Li2SrTa2Te7 in I4/mmm, No. 139; MACE-MPA-0 (machine-learned potential) (remark: without LO-TO splitting); highest phonon wavenumber at q = 0 (without LO–TO splitting): 280 cm⁻¹
Ga2AlSbAs2 in I-4m2; PBEsol (remark: without LO-TO splitting); highest phonon wavenumber at q = 0 (without LO–TO splitting): 354 cm⁻¹
Na3InF6 in Fm-3m, No. 225, at a pressure of 5 GPa; PBEsol (remark: without LO-TO splitting); highest phonon wavenumber at q = 0 (without LO–TO splitting): 601 cm⁻¹
beta-Si3N4, -2.4% biaxial (0001) strain at constant perpendicular cell length; r2SCAN (remark: without LO-TO splitting); highest phonon wavenumber at q = 0 (without LO–TO splitting): 1124 cm⁻¹; vs expt.: unstrained Si3N4 (beta, P63/m): highest zone-centre phonon = 1045 cm⁻¹ (ceramic, 300 K, micro-Raman)
GeSi7 in Pmm2; LDA (remark: without LO-TO splitting); highest phonon wavenumber at q = 0 (without LO–TO splitting): 512 cm⁻¹
Be3ZnO4 in Amm2, +2.25% uniaxial strain along [010]; MACE-MPA-0 (machine-learned potential) (remark: without LO-TO splitting); highest phonon wavenumber at q = 0 (without LO–TO splitting): 866 cm⁻¹
Ga4AlAs5 in R3m, No. 160; PET-OMAD-S (machine-learned potential) (remark: without LO-TO splitting); highest phonon wavenumber at q = 0 (without LO–TO splitting): 361 cm⁻¹
Al4PAs3 in Pm, No. 6; PBEsol (remark: without LO-TO splitting); highest phonon wavenumber at q = 0 (without LO–TO splitting): 407 cm⁻¹